Calculated properties

When AlU3O6(OH)6 [R-3] is calculated with r2SCAN+U, the mass density is 6.27 g/cc and the decomposition energy (negative if stable) is 50 meV/atom. When Pb2HfSe4 [Pbam] is calculated with HSE06+D3, the formation energy per atom is -0.96 eV atom⁻¹. We ran DFT-HSE06 on Ra2LaPaO6 [#12] and found that its theoretical band gap Eg is 5.20 eV. When Mg3Sb2 [P-3m1] is calculated with DFT-r2SCAN, the mean atomic volume is 26.2 Å³ per atom. When Mg3Sb2 (P-3m1) is measured, the volume is 26.18 Å³/atom (diffraction). When MnCo3 [#221] is calculated with DFT-r2SCAN, the mean atomic volume is 11.7 Å³ per atom. We ran DFT-r2SCAN on RbLaO2 [#166] and found that its mass density is 5.38 g/cc, its decomposition energy (negative if stable) is -117 meV/atom and its E_coh is 5.42 eV atom⁻¹. We ran DFT-r2SCAN on marcasite-type NiSe2 [Pnnm] and found that its degree of spin polarisation of a current flowing in the best direction is 0.0 %, its max. AM spin splitting is 0.00 eV, its avg. altermagnetic splitting ΔE_avg is 0.000 eV and its E(lowest non-altermagnetic order) − E(lowest altermagnetic order) is -26.1 meV per magnetic atom. When Li3TlO2 [#166] is calculated with time-dependent LDA, the TDDFT principal electron energy-loss peak position is 17.7 eV.